DFT results

GGA-PBEsol predicts that Ga3Al2P3Sb2 (space group R3m) has a volume of 23.5 Å³ per atom.
Experimentally, K3ZnH5 (I4/mcm) has a volume of 17.83 Å³/atom (diffraction). PET-OMAD-S (machine-learned potential) gives potassium zinc hydride (K3ZnH5) (space group I4/mcm) a volume of 16.7 Å³ per atom.
Experimentally, NbIr3 (Pm-3m) has a volume of 14.72 Å³/atom (diffraction). PET-MAD-S 1.6 (machine-learned potential) gives Cu3Au-type NbIr3 a volume of 14.8 Å³ per atom.
GGA-PBEsol gives the Mn-Sn-Pb compound MnSnPb (space group Ima2) a volume of 20.4 Å³ per atom.
r²SCAN predicts that Ni5S7O (space group Cm) has a volume of 14.9 Å³ per atom.
GGA-PBEsol predicts that NaCu4SeS3 (space group P3m1) has a volume of 17.0 Å³ per atom.
GGA-PBEsol gives Sc4CS3 (space group Cmmm) a volume of 16.0 Å³ per atom.
GGA-PBEsol predicts that Li4Ba2SrCaBi4 (space group C2/m) has a volume of 29.2 Å³ per atom.
SevenNet-l3i5 (machine-learned potential) predicts that TiNi4 (space group I4/m) has a volume of 11.5 Å³ per atom.
GGA-PBEsol gives SrWO4 (space group Cmc21) a volume of 13.3 Å³ per atom.
In experiments on V3Pd (Pm-3n), the volume is 13.96 Å³/atom (diffraction). GGA-PBEsol predicts that A15 V3Pd (space group Pm-3n) has a volume of 13.4 Å³ per atom.
r²SCAN predicts that CdGa2GeN4 (space group I-42m) has a volume of 12.3 Å³ per atom.
GGA-PBEsol gives the Ta-Ti-Ni-Al compound Ta2TiNi3Al18 (space group C2) a volume of 14.9 Å³ per atom.
r²SCAN predicts that palladium platinum antimonide (PdPtSb2) (space group P-3m1) has a volume of 20.8 Å³ per atom.
EAM (force field) gives the Au-Ag compound AuAg (space group Imma) a volume of 16.7 Å³ per atom.
GGA-PBEsol predicts that Sc3HfO6 (space group P21/m) has a volume of 10.8 Å³ per atom.
LDA predicts that cesium lithium cadmium oxide (CsLiCd3O4) (space group Cm) has a volume of 15.2 Å³ per atom.
As measured, Be2Y2SiO7 (P-421m) has a volume of 10.50 Å³/atom (diffraction). GGA-PBEsol predicts that Be2Y2SiO7 (space group P-421m) has a volume of 10.4 Å³ per atom.
GGA-PBEsol predicts that the Ag-Rh-Pt compound AgRh3Pt5 (space group Fmm2) has a volume of 14.7 Å³ per atom.
r²SCAN predicts that tin zirconium bromide (SnZrBr6) (space group R-3) has a volume of 32.8 Å³ per atom.
GGA-PBEsol predicts that the Ca-Ni-Ga compound Ca3Ni2Ga3 (space group C2/m) has a volume of 20.4 Å³ per atom.
PET-OMat-S (machine-learned potential) predicts that the Co-Ni-Zn compound CoNi5Zn6 (space group Cmmm) has a volume of 12.0 Å³ per atom.
r²SCAN+D3(BJ)-ATM gives SrAuO2 (space group R-3m) a volume of 19.7 Å³ per atom.
PET-OMat-S (machine-learned potential) gives molybdenum cobalt nickel silicide (MoCoNi2Si5) (space group I-4m2) a volume of 13.6 Å³ per atom.
Measurements on CuGeO3 (Pmma) find a volume of 11.95 Å³/atom (diffraction). r²SCAN+D3(BJ) gives copper germanate (space group P21/c) a volume of 10.1 Å³ per atom.
GGA-PBEsol gives titanium iron phosphide (TiFeP) (space group P-62m) a volume of 11.9 Å³ per atom.
r²SCAN gives scandium iron telluride (Sc4FeTe) (space group C2/c) a volume of 22.2 Å³ per atom.
LDA predicts that Sn2GeTeSe3 (space group Cm) has a volume of 25.7 Å³ per atom.
r²SCAN gives VFe2Pd6 (space group Fmmm) (remark: doubtful) a volume of 14.3 Å³ per atom.
PET-OMat-S (machine-learned potential) gives Ga4N2PSb (space group Amm2) a volume of 17.8 Å³ per atom.
GGA-PBEsol predicts that yttrium scandium aluminum oxide (Y4ScAlO9) (space group P21/c) has a volume of 13.9 Å³ per atom.
SOGGA gives MnGaGe (space group P4/nmm) a volume of 14.3 Å³ per atom.